{"compound": "ordered ZrSnS₂.₅Se₁.₅", "space_group": "No. 156", "system": "under an applied pressure of 4 GPa", "method": "TPSSh", "calculated minimum direct band gap [eV]": 1.768}
{"compound": "hexagonal chromium disilicide", "system": "uniaxial [112̄0] strain of -2%", "method": "r2SCAN50", "calculated minimum direct band gap [eV]": 4.438, "experiment": "unstrained CrSi2 (P6222): smallest direct gap = 0.67 eV (optical absorption)"}
{"compound": "Ga8Se5S3", "space_group": "P3m1", "system": "at 1 GPa", "method": "HSE06+D3", "calculated minimum direct band gap [eV]": 2.030}
{"compound": "lanthanum antimonide", "space_group": "No. 216", "method": "DFT (LDA)", "calculated minimum direct band gap [eV]": 1.227}
{"compound": "ZnSe", "space_group": "I-43m", "method": "DFT-PBEsol", "calculated minimum direct band gap [eV]": 1.630, "experiment": "ZnSe (F-43m): band gap = 2.58 eV (298 K)"}
{"compound": "Bi₂CuAgO₄", "space_group": "No. 187", "system": "cell parameters taken from Y₂CuAgO₄", "method": "evGW0@r2SCAN", "calculated minimum direct band gap [eV]": 2.372}
{"compound": "HfTi3O8", "space_group": "Cm", "system": "-1% biaxial strain in the (100) plane", "method": "mBJ", "calculated minimum direct band gap [eV]": 3.649}
{"compound": "monoclinic benzene (C₆H₆)", "space_group": "No. 14", "method": "non-SCC DFTB+LJ (tight binding)", "calculated minimum direct band gap [eV]": 5.501}
{"compound": "cadmium metasilicate", "space_group": "No. 148", "method": "DFT (LDA)", "calculated minimum direct band gap [eV]": 2.531, "experiment": "CdSiO3 (P21/c): band gap = 5.1 eV (powder, 10 K, synchrotron UV-VUV luminescence excitation edge)"}
{"compound": "ordered MgSn₀.₅Si₀.₅N₂", "space_group": "No. 82", "system": "(001) plane strained biaxially by -4.5%, remaining dimensions unchanged", "method": "PBEsol+D3", "calculated minimum direct band gap [eV]": 3.006}
{"compound": "C₇H₇IN₂Te", "space_group": "No. 2", "system": "under an applied pressure of 2 GPa", "method": "HSE06+D3", "calculated minimum direct band gap [eV]": 3.353}
{"compound": "K₃GaH₂F₄", "space_group": "No. 12", "method": "TM", "calculated minimum direct band gap [eV]": 5.689}
{"compound": "SbGaO₂Se", "space_group": "No. 99", "method": "r2SCAN0", "calculated minimum direct band gap [eV]": 3.677, "median optical transition energy [eV]": 6.708}
{"compound": "Ge₂Bi₂Se₅", "system": "2D form", "method": "HSE12s", "calculated minimum direct band gap [eV]": 1.100}
{"compound": "BaPtTeS₆", "space_group": "No. 149", "method": "DFT-PBEsol", "calculated minimum direct band gap [eV]": 0.591}
{"compound": "ordered Mg₀.₄Zn₀.₆S₀.₄Te₀.₆", "space_group": "No. 160", "method": "evGW@r2SCAN", "calculated minimum direct band gap [eV]": 2.218}